Calculated properties

TiGeSi (Fdd2, orthorhombic), uniaxial strain ∥ [010]: +1.5% by GGA-PBEsol → volume per atom 14.8 A^3/atom
In₃Cu₅O₄ (C2, monoclinic) by MACE-MPA-0 (machine-learned potential) → volume per atom 16.4 A^3/atom
Li₅SbO (F4̄3m, cubic) by PET-OMat-S (machine-learned potential) → volume per atom 16.8 A^3/atom
Si₅C₃Ge₂ (Imm2, orthorhombic), biaxially strained by +3% in the (001) plane by r2SCAN meta-GGA → volume per atom 14.4 A^3/atom
Ge₉Si (R3m, rhombohedral), biaxially strained by -1% in the (0001) plane by GFN1-xTB (tight binding) → volume per atom 23.8 A^3/atom
Pb₂SnS₂Se (Imm2, orthorhombic), biaxially strained by +3% in the (001) plane by MACE-MPA-0 (machine-learned potential) → volume per atom 28.5 A^3/atom
delta-gallium selenide, uniaxial strain ∥ [112̄0]: -0.5% by rev-vdW-DF2 → volume per atom 24.9 A^3/atom; vs measured: unstrained GaSe (P63mc): volume = 24.41 Å³/atom (diffraction)
InLiO (P4/mmm), +0.8% biaxial strain in the (110) plane by PET-MAD-S 1.6 (machine-learned potential) → volume per atom 13.4 A^3/atom